Q: What does DFT (r2SCAN) give for the calcium yttrium sulfide Ca2YS3 (P-3m1, trigonal) (uniaxial strain ε = +3% along [0001])?
A: The unit cell dimension a is 3.931 Å, the cell parameter along the c axis is 10.11 Å, the calculated density is 3.256 g/cm^3, the mean distance to the closest neighbouring atom is 2.814 Å, the shortest S nearest-neighbour distance is 2.798 Å and the maximum first-shell bond length around sulfur is 2.853 Å.

Task: estimate the DFT-PBEsol result for the Sr-Zn-Sn compound SrZnSn3 (I4mm, tetragonal).
Answer: lowest zone-center optical phonon frequency (negative if imaginary) 41.94 cm^-1

Task: estimate the DFT (r2SCAN) result for the Mn-In compound MnIn12 (Im-3, cubic) (remark: without LO-TO splitting).
Answer: maximum zone-center phonon frequency (no LO-TO splitting) 118 cm^-1

Task: estimate the optB88-vdW result for the lithium yttrium rhodium oxide Li2YRhO4 (P2/m, monoclinic).
Answer: formation energy per atom -2.37 eV/atom

Task: estimate the BEEF-vdW result for the lanthanum tin lead oxide La4SnPb3O4 (I4mm, tetragonal).
Answer: formation energy per atom -2.19 eV/atom

Q: What does DFT (r2SCAN) give for the Rh-Pt compound RhPt5 (C2/m, monoclinic) (uniaxial strain ε = +2.4% along [100])?
A: The V/N is 15.1 Å3/atom.

Task: estimate the MS0 result for Mg3BN3 (magnesium boron nitride) (P4/mmm, tetragonal) (uniaxial strain ε = +1.2% along [001]).
Answer: V/N 10.7 Å3/atom
Experiment gives unstrained Mg3BN3 (P63/mmc) a volume of 12.46 Å³/atom (diffraction).

Task: estimate the DFT (r2SCAN) result for zircon-type ScVO4 (I41/amd).
Answer: formation energy per atom -3.17 eV/atom